SnSi7C8 in P3m1, under biaxial strain of -2.4% in the (0001) plane; PBEsol; electron effective mass m* 0.38 m_0
MgCdZn2O4 in R3m, under biaxial strain of +1.5% in the (0001) plane; PBE+D3; electron effective mass m* 0.16 m_0
InScO3 in C2/m; PBE; electron effective mass m* 0.41 m_0
MoSSe, two-dimensional crystal, isotropic in-plane strain of +1%; GFN1-xTB (tight binding); electron effective mass m* 0.55 m_0
α-NaOH, -0.5% strain applied along the [100] axis; PBE; electron effective mass m* 0.50 m_0
InAl5N6 in R3; PBEsol; electron effective mass m* 0.29 m_0
InAl2Sb2As in P3m1; PBE+D4; electron effective mass m* 0.04 m_0
TiSiO4 in F-43m, [110]–[001] shear strain: +1.2%; PW91 (remark: doubtful); electron effective mass m* 3.77 m_0
MgCd2ZnO4 in P3m1; PBE+U (remark: doubtful: the gap is so narrow that the bands may be inverted); electron effective mass m* 0.11 m_0
Sc2O3 in R-3c; PBE; electron effective mass m* 1.72 m_0
YGaO3 in P3m1; PBE; electron effective mass m* 0.26 m_0
InGa2AlO6 in R3, +3% uniaxial strain along [0001]; r2SCAN; electron effective mass m* 0.27 m_0
KSbS2 in C2/c, [001]–[010] shear strain: +1.12%; BLYP; electron effective mass m* 0.50 m_0
ZrSn3S8, two-dimensional crystal, uniaxial strain of -0.75% in the sheet plane, transverse to the shortest primitive vector; PBE; electron effective mass m* 0.36 m_0
defect chalcopyrite CdGa2Se4 in I-4, -1% biaxial strain in the (001) plane; r2SCAN; electron effective mass m* 0.17 m_0; vs observed: unstrained CdGa2Se4 (I-4): electron mass = 0.14 m_e (single crystal, 13 K, analysis of measured exciton spectra)
CsPbBr2Cl in P4/mmm; r2SCAN; electron effective mass m* 0.23 m_0